Calculated properties

hexagonal Nb-Au compound NbAu2 [P6/mmm], under 4 GPa / r2SCAN / cell parameter a: 4.631 Å / lattice constant c: 2.726 Å / D_calc: 15.96 g/cm3 / mean distance to the closest neighbouring atom: 2.691 Å / shortest center-to-vertex distance in the Nb coordination polyhedron: 2.726 Å / largest Nb–ligand distance in the first coordination shell: 3.001 Å [experimental value: NbAu2 (P6/mmm) at ambient pressure: a = 4.61, c = 2.72 Å (diffraction)]
cubic manganese iridium telluride MnIrTe [F-43m] / MACE-MPA-0 (machine-learned potential) / heat of formation: -0.09 eV/atom